Calculated properties

Bi2O3 (bismuth sesquioxide) [Pnma]; r2SCAN+rVV10; average volume per atom: 16.5 A^3/atom; vs measured: Bi2O3 (P-421c): volume 16.88 Å³/atom (diffraction)
ZrCu4Ag [F-43m]; r²SCAN; average volume per atom: 13.9 A^3/atom
Ba2Pd6Si [P-3m1]; r²SCAN; average volume per atom: 20.1 A^3/atom
Mg12Pt10Zn3 [R3m]; r²SCAN; average volume per atom: 16.9 A^3/atom
Pd12Tl4B [Cmmm]; r²SCAN; average volume per atom: 16.1 A^3/atom
Sr11EuBi12Cu12S36 [Pm]; r2SCANh; average volume per atom: 22.5 A^3/atom
Sc2MnAl3 [R-3m]; r²SCAN; average volume per atom: 17.7 A^3/atom
Cu2Ti3O7 [P-1]; r²SCAN; average volume per atom: 12.3 A^3/atom
Ba2SnTe4 [Ama2]; r2SCAN+rVV10; average volume per atom: 40.2 A^3/atom
Ni17Ga6O26 [P1]; r2SCAN+U; average volume per atom: 9.6 A^3/atom
Cu3AsTe4 [P-43m]; r²SCAN; average volume per atom: 26.5 A^3/atom
Ac2InAlO6 [R-3]; r²SCAN; average volume per atom: 13.0 A^3/atom
NiIrSb2 [P-3m1]; r²SCAN; average volume per atom: 18.4 A^3/atom
Pt2SbTe3 [P-1]; r²SCAN; average volume per atom: 25.2 A^3/atom
Rb2HfGeO5 [Cmcm]; r²SCAN; average volume per atom: 15.1 A^3/atom
HgGa2Se2S2 [C2]; r²SCAN; average volume per atom: 24.5 A^3/atom
Mg3Rh4Pd2Ga2Sb [I4/mmm]; PBEsol; average volume per atom: 14.9 A^3/atom
UOs2SiC [Cmcm]; r²SCAN; average volume per atom: 15.3 A^3/atom
Ba3O2Te [Immm]; r2SCAN+rVV10; average volume per atom: 28.4 A^3/atom
BaAc9Ge2Se8 [P4/nmm]; r²SCAN; average volume per atom: 32.8 A^3/atom
Sc5O2N3 [Immm]; r²SCAN; average volume per atom: 11.2 A^3/atom
VO2F (vanadium dioxide fluoride) [P21/c]; r2SCAN+U+rVV10; average volume per atom: 11.5 A^3/atom
CoRhAs [Pnma]; r²SCAN; average volume per atom: 12.9 A^3/atom; vs measured: volume 12.99 Å³/atom (diffraction)
La5Ge2Se2 [P-3m1]; r2SCAN+D4; average volume per atom: 31.9 A^3/atom